Computed values

NaAgPtCl6 (P312); r2SCAN+rVV10; calculated minimum direct band gap: 1.203 eV
SrCa₃Rh₄Sn₄ (#107); DFT (r2SCAN); volume: 23.9 Å³ per atom
Cd₃HgMn₂Te₆ (#156), fixed Cd₃HgZn₂Te₆ cell; CAM-B3LYP; calculated VBM–CBM gap: 3.54 eV
La₂Cu₄Zn₃Hg (#21); DFT-PBEsol; longitudinal wave speed cL in a polycrystal: 3.565 km s⁻¹; transverse acoustic velocity vT in polycrystalline form: 1.377 km s⁻¹; Debye temperature derived from elastic moduli: 176.5 K
As₂SO (#2); DFT (LDA) (remark: doubtful: it includes the strain energy of another functional's geometry); ΔHf: -0.41 eV atom⁻¹
VRuPtAu (#47), +3% (100) biaxial strain; DFT-PBEsol; density of electronic states g(E) within roughly 0.2 eV on either side of the Fermi level: 0.981 states/eV per atom; avg. Fermi velocity vF: 2.702 10⁵ m/s; degree of spin polarisation around EF: 47.34 %; maximum spin magnetic moment on a single atom: 0.819 μB; energy relative to the unstrained structure: 24.30 meV/atom; mean biaxial stress (tension positive): 8.431 GPa
Hf₂Ge (#140), -1% (001) biaxial strain; HISS; calculated VBM–CBM gap: 0.00 eV; vs observed: unstrained Hf2Ge (I4/mcm): band gap = 0 eV (metallic, no gap)
W₂MoGeC₄ (#156); DFT-PBEsol (remark: without LO-TO splitting); highest phonon wavenumber at q = 0 (without LO–TO splitting): 733 1/cm
LiPS (#11); rVV10; calculated VBM–CBM gap: 0.00 eV
bct In, +1.5% (100) biaxial strain; DFT (r2SCAN); density of electronic states g(E) within roughly 0.2 eV on either side of the Fermi level: 0.404 states/eV per atom; avg. Fermi velocity vF: 16.41 10⁵ m/s; polarization-averaged intraband plasma energy: 10.51 eV; (ρλ)_avg over directions: 7.458 10⁻¹⁶ Ω m²; mean biaxial stress (tension positive): 1.027 GPa; vs observed: unstrained In (I4/mmm): plasma energy = 10.9 eV (unrestricted Drude plus two-Lorentz fit)
MoRhNi (#194), fixed TaRhNi cell; DFT-PBEsol; lowest optical-branch frequency at the BZ center (negative for an imaginary mode): -71.24 1/cm
ZrTaTi₂Ge₂ (#99); PET-OMat-S (machine-learned potential); ΔHf: -0.59 eV atom⁻¹
BaCu₂GeSe₄ (#23), -1.5% (001) biaxial strain; r2SCAN+rVV10; calculated minimum direct band gap: 0.184 eV; vs observed: unstrained BaCu2GeSe4 (P3121): band gap = 1.88 eV (powder)
FrPtF₆ (#166); r2SCAN-L; ΔHf: -1.81 eV atom⁻¹
Cd₃Zn₃S₄Se₂ (#156); MACE-MPA-0 (machine-learned potential); ΔHf: -0.69 eV atom⁻¹
YHf₂TaO₈ (#119), fixed YGe₂TaO₈ cell; DD-RSH-CAM; calculated VBM–CBM gap: 6.28 eV